Simulation summary

Task: estimate the r2SCAN result for NaLaTa₂O₇ (P4₁22, no. 91).
Answer: volume 13 Å³ per atom

Q: What does r²SCAN+rVV10 give for Ba₄N₂I (P2/m, no. 10)?
A: The density is 4.90 g/cm³ and the cohesive energy is 3.82 eV/atom.

Task: estimate the r²SCAN+rVV10 result for the (110) facet of CdSiP₂ (cadmium silicon diphosphide) (Pca2₁, no. 29).
Answer: surface energy 0.9 J/m²

Task: estimate the r2SCAN result for LaGaTeO₆ (P3̄1c, no. 163).
Answer: density 5.96 g/cm³, energy above competing phases -32 meV/atom and cohesive energy 5.14 eV/atom

Task: estimate the HSE06 result for Ca₂HfZrN₄ (P2/m, no. 10).
Answer: theoretical band gap 1.4 eV

Task: estimate the derived from r²SCAN, and from the RPA on the lowest face (on RPBE's orbitals, with r²SCAN's relaxation) result for CuScHf₂N₄ (Cmmm, no. 65).
Answer: Griffith toughness by the RPA 0.94 MPa √m

Q: What does HSE06, as a correction to r²SCAN+rVV10 give for the (001) facet of (NH₄)₂ThW₆(S₂)₆(S₆)S₂Br₈Cl₆ (P1̄, no. 2)?
A: The ionisation energy by HSE06 is 5.30 eV and the electron affinity by HSE06 is 2.28 eV.

Q: What does r2SCAN give for Zr₅TiNi₆As₅P (P2₁/m, no. 11)?
A: The volume is 15 Å³ per atom.

Q: What does r2SCAN give for CaPd5Zn2 (I4/mmm)?
A: The volume is 16 Å³ per atom.

Task: estimate the r2SCAN result for Li₅Au₆Al (P2/m, no. 10).
Answer: magnetic moment 0.0 μB per atom

Q: What does r2SCAN give for Ag₂GaO₃ (C2/m, no. 12)?
A: The shear modulus is 38 GPa and the Young's modulus is 104 GPa.

Task: estimate the r2SCAN result for Hf2Nb3AlSi2As (Pnma).
Answer: magnetic moment 0.0 μB per atom

Task: estimate the an optimally tuned hybrid (PBE-based) result for Cu₂ZnSnSeS₃ (P1, no. 1).
Answer: tuned share of exact exchange at short range 26.4 % and spread of the Wannier function that it's tuned on 0.72 Å²

Task: estimate the HSE06 result for SrPb2SbAs (R3m).
Answer: theoretical band gap 0.5 eV

Task: estimate the BEEF-vdW, on RPBE's structures result for the (001) surface of IrPd21Ge8Te6 (Cm).
Answer: adsorption energy of H by BEEF-vdW 0.45 eV, adsorption energy of S by BEEF-vdW 0.09 eV and adsorption energy of H less that of S by BEEF-vdW 0.36 eV

Task: estimate the HSE06 result for Ca3(AsO4)2 (R-3m).
Answer: theoretical band gap 6.1 eV

Q: What does r2SCAN give for the (001) facet of VNiB₃ (I4₁/amd, no. 141) (without spin polarization)?
A: The surface energy is 1.9 J/m².

Q: What does r2SCAN give for K₂CuSc₅Ta₂W₆O₃₂ (P2, no. 3)?
A: The volume is 12 Å³ per atom.

Q: What does r2SCAN give for IrBe₂Al (Fm3̄m, no. 225)?
A: The volume is 11 Å³ per atom.

Q: What does r2SCAN give for WRe₂Rh₃ (P2/c, no. 13)?
A: The shear modulus is 194 GPa and the Young's modulus is 489 GPa.

Q: What does derived from HSE06, and from the study of self-trapping (r²SCAN+rVV10, with the carrier's self-interaction removed) give for Na₆O(SO₄)₂ (Fm3̄m, no. 225)?
A: The theoretical band gap less the depth of the self-trapped hole's level is 2.95 eV.

Task: estimate the HSE06 result for Rb₆Mg₂O₅ (P4₂/mnm, no. 136).
Answer: theoretical band gap 2.8 eV

Task: estimate the HSE06 result for X1-lutetium monosilicate.
Answer: theoretical least direct gap 6.67 eV and theoretical band gap with spin-orbit coupling 6.34 eV
Experiment gives Lu2SiO5 (C2/c) an optical gap of 6.6 eV (8 K).

Task: estimate the r2SCAN result for the (100) facet of LiAg₂₃RuSb₇O₃₂ (C2, no. 5).
Answer: ionization energy 5.2 eV